[r2SCAN] LuAgSe2 (P212121): calculated energy band gap = 1.60 eV
[HSE06] tetragonal RbAgSe (I4/mmm, tetragonal): calculated energy band gap = 2.35 eV
[mBJ] tetragonal SrAl2HfO6 (I-42m, tetragonal): calculated minimum vertical band gap = 4.802 eV
[r2SCAN+D3(BJ)] rhombohedral ordered In0.5Ga0.5Se (R3m, rhombohedral), +1.5% uniaxial strain along [1-100]: ⟨ε⊥⟩ = -0.405 %
[LDA] zinc-blende BP (F-43m), +1.5% biaxial strain in the (001) plane: lowest ω_opt(Γ) (< 0 if imaginary) = 807.7 cm^-1
[PBEsol] cubic La2TiFeO6 (Fm-3m, cubic): near-Fermi-level density of states (DOS, window half-width ≈ 0.2 eV) = 0.254 states/eV per atom, spin polarization near the Fermi level = -98.80 %, max. atomic spin moment ms = 3.386 Bohr magnetons
[PBEsol] monoclinic lanthanum pentaphosphide (P2_1/m, monoclinic) (remark: doubtful: this method may have relaxed the cell to another structure than the given one): atomic volume = 19.8 Å^3/atom
[HSE06@PBE] orthorhombic MgSiN2 (Pna21), -1% biaxial strain in the (100) plane: calculated energy band gap = 5.61 eV; vs measured: unstrained MgSiN2 (wurtzite-type superstructure, orthorhombic, Pna21): band gap = 5.6 eV (powder, X-ray absorption and emission spectroscopy)